Computed values

| formula | space group | case | theory | remark | result | lab value |
|---|---|---|---|---|---|---|
| Ga₄SeS₃ | Cm | - | r²SCAN+D3(BJ) | - | direction-averaged hole mass m_h (harmonic mean) 0.419 m_0 | - |
| C54 TiSi2 | Fddd | (001) surface, 6.4 Å film | PET-MAD-S 1.6 (machine-learned potential) | - | surface energy γ 2.0 J/m2 | - |
| Cu₃TaSe₂S₂ | Cmm2 | - | DFT (LDA) | doubtful: it includes the strain energy of another functional's geometry | formation energy per atom -0.5 eV per atom | - |
| Si₃GeSn₂ | Imm2 | - | MACE-MPA-0 (machine-learned potential) | - | V/N 25 A^3/atom | - |
| Ga₄AlPAs₄ (100) | I4̄m2 | 6.0 Å film | DFT-HSE06 | - | calculated bandgap 0.8 eV | - |
| SrMn2O4 | C2/c | Ni substituting for Mn (site 1 of 2), 1 in 8 | DFT-PBE | - | lattice parameter a 8.388 Å; unit cell dimension b 9.812 Å; length of lattice vector c 6.001 Å; avg. dopant–NN distance (4 neighbors) 1.846 Å; ΔV_atom/V_atom -0.503 % | - |
| IrCoNiSi6 | I4mm | (100) surface, 7.7 Å film | DFT-PBEsol | - | calculated bandgap 0.0 eV | - |
| MoSiC₂ | P3m1 | gallium atom occupying a silicon lattice site (Ga_Si) (site 1 of 2), 12.5% Ga | DFT-PBE | - | DOS within ~0.4 eV of E_F 0.409 states/eV per atom | - |
| Ge3SSeTe | Cm | (010) surface, 8.0 Å film | LAK | - | ionization potential 5.1 eV | - |
| LaSc₄AlN₆ | C2/m | - | DFT-HSE06 | - | calculated bandgap 1.3 eV | - |
| r-TiAl₂ (001) | - | 6.1 Å film | r²SCAN+rVV10 | - | vacuum work function 4.4 eV | - |
| RbLuOS | R3m | - | DFT-PBE | - | calculated widest DOS gap near the Fermi level E_F 2.071 eV; calculated gap between the highest occupied and lowest unoccupied levels 2.071 eV | - |
| ZrSe2 | P63/mmc | sheet, 3 layers | DFT (LDA) | - | electron affinity (EA) 5.9 eV | ZrSe2 (P-3m1): electron affinity = 5.02 eV ((001) face, photoemission threshold minus known band gap) |
| NbC | P6₃/mmc | - | DFT-r2SCAN | - | V/N 11 A^3/atom | NbC (Fm-3m): volume = 11.16 Å³/atom (diffraction) |
| Au₃Mg₂ (0001) | P3̄m1 | 11.2 Å film | PBE+D3(BJ) | - | calculated bandgap 0.0 eV | - |
| YCl | - | sulfur atom occupying a chlorine lattice site (S_Cl) in a sheet, 5.56% S | DFT-r2SCAN | doubtful | vacuum work function 4.3 eV | - |
| BeNi | R3̄m | - | SevenNet-0 (machine-learned potential) | - | V/N 9 A^3/atom | - |
| Ge2Sn | P3m1 | neutral Ge-on-Sn antisite (site 3 of 4), 36-atom cell, Sn-rich | DFT-PBE | - | energy of formation -0.4 eV | - |
| NbO | - | (110)-oriented film, about 8 Å thick, with Ru for the outermost Nb | DFT-PBEsol | doubtful: the result may have an error that comes from the set-up or the analysis | minimum distance d_min from a substitution site to any atom in the rest of the slab 2.105 Å | - |
| Hf₂TiN₂ | P2/m | - | DFT-PBEsol | - | V/N 13 A^3/atom | - |
| thortveitite-type Y₂Si₂O₇ (110) | - | 5.4 Å film | DFT-PBE | - | ionization potential 6.1 eV | - |
| PbSeO₃ | P2₁/m | freestanding sheet, 3 layers | PBE+rVV10L | doubtful | direction-averaged hole mass m_h (harmonic mean) 2.557 m_0 | - |
| MgAg2La | Fm-3m | (110) surface, 5.0 Å film | DFT-PBEsol | - | vacuum work function 2.8 eV | - |
| SnSi3CGe3 | Cm | - | DFT-PBEsol | doubtful: the gap is so narrow that the bands may be crossed or inverted | calculated min. direct gap 0.216 eV | - |